First-principles data

Crystal	Symmetry	System	Functional	Result	measured
RuCo2Ni2Si10	R3m	(0001)-plane biaxial strain: +2.4%	DFT-r2SCAN	density of states within about 0.4 eV of the Fermi level 0.290 states/eV per atom	-
NiPt	R-3m	-	DFT-PBEsol	density of states within about 0.2 eV of the Fermi level 1.545 states/eV per atom; mean Fermi velocity 3.222 10⁵ m/s; spin polarisation near the Fermi level -68.88 %; largest spin moment on one atom 0.830 μB	Ni0.5Pt0.5 (alloy, Fm-3m): ordered moment = 0.28 μB (for Ni, magnetic diffuse neutron scattering)